Measurements on Ba2MgMoO6 (Fm-3m) find a band gap of 2.7 eV (powder, diffuse reflectance). When Ba₂MgMoO₆ (Fm3̄m) is calculated with HSE06, the theoretical direct band gap is 3.617 eV. Experiment gives ScNbO4 (P2/c) an optical gap of 4.8 eV (from a fit with excitons, not a Tauc plot, at room temperature, by diffuse reflectance, on a powder). We ran HSE06 on ScNbO₄ (C2/m) and found that its theoretical direct band gap is 5.321 eV. Experimentally, unstrained Bi2Se2Te (alloy, R-3m) has a band gap of 0.25 eV (ARPES at 10-80 K). We ran HSE06+D3(BJ) on skippenite (Bi2Se2Te) (R-3m) (+1.2% shear strain between [1-100] and [11-20]) and found that its theoretical direct band gap is 1.026 eV, its strain-induced change in total energy is 0.425 meV/atom and its shear stress is 0.393 GPa. When Pb₃SnO₆ (R3̄) (-1% uniaxial strain parallel to [112̄0]) is calculated with HSE06, the theoretical direct band gap is 2.475 eV. When Cd0.5Zn0.5S0.5Se0.5 (wurtzite, P63mc) is measured, the band gap is 2.45 eV (film, 300 K, optical transmission). We ran GLLB-SC on ZnCdSSe (Cm) (+1% (001) biaxial strain) and found that its theoretical direct band gap is 2.127 eV. We ran r2SCAN+D4+SOC on Sr3CaS4 (Pm-3m) and found that its theoretical direct band gap is 2.834 eV. When BTe (R3̄m) is calculated with HSE06+D3(BJ), the theoretical direct band gap is 3.314 eV. When CaMg₂As₂ (P3̄m1) is calculated with LDA, the theoretical direct band gap is 1.692 eV. We ran B3PW91 on ordered Cd₀.₅Hg₀.₅Se (Cm) (-0.75% (001) biaxial strain) and found that its theoretical direct band gap is 0.907 eV. We ran PBEsol on AcRhH6 (R-3m) and found that its theoretical direct band gap is 2.157 eV. Experimentally, In0.5Ga0.5N (alloy, wurtzite, P63mc) has a band gap of 1.75 eV (film, 295 K, optical absorption). We ran HSE06 on ordered In₀.₅Ga₀.₅N (R3̄m) and found that its theoretical direct band gap is 1.839 eV. When CsRbSbF₅ (Amm2) (-0.8% (100) biaxial strain) is calculated with LDA, the theoretical direct band gap is 4.699 eV. We ran HSE06 on rhombohedral perovskite KNbO₃ (under biaxial strain of +2% in the (0001) plane, other dimensions fixed) and found that its theoretical direct band gap is 4.786 eV. When ScYTl₂Te₃S (Pm) is calculated with RS-DDH, the theoretical direct band gap is 1.313 eV. We ran PBEsol on YSc₂InN₄ (I4/mmm) (+2% uniaxial deformation along [110], cell otherwise fixed) and found that its theoretical direct band gap is 0.575 eV. We ran HSE06+D3 on GeIBr2 (C2/m) (at 8 GPa) and found that its theoretical direct band gap is 2.851 eV. We ran M06-2X on Zn₆S₃Se₂Te (P31m) and found that its theoretical direct band gap is 4.939 eV. When Ca₂C₃ (C2/m) is calculated with HSE06, the theoretical direct band gap is 2.028 eV. Experimentally, unstrained CeO2 (cubic fluorite, Fm-3m) has a smallest direct gap of 3.27 eV (powder, UV-vis absorption). We ran M05 on cubic CeO₂ (-1.5% uniaxial strain parallel to [001]) and found that its theoretical direct band gap is 4.557 eV. When CaAl₂O₄ (P2₁/m) (+2.4% uniaxial deformation along [100], cell otherwise fixed) is calculated with r2SCAN-L, the theoretical direct band gap is 5.432 eV. We ran HSE06 on HfSiC₂ (Pmc2₁) (-2.4% (001) biaxial strain) and found that its theoretical direct band gap is 1.007 eV, its strain-induced change in total energy is 15.45 meV/atom and its ⟨σ_∥⟩ (tension positive) is -7.812 GPa. We ran revM11 on ZnSbI (Cmcm) and found that its theoretical direct band gap is 6.059 eV. When Ga₇P₃As₂Sb₂ (R3m) is calculated with HSE06, the theoretical direct band gap is 0.259 eV. We ran LDA on MgCdHg₂Se₄ (Pm) (at the lattice parameters of MgCdHg₂S₄) (remark: doubtful: a control may not isolate what it is meant to, or may not be quite as described) and found that its theoretical direct band gap is 0.714 eV.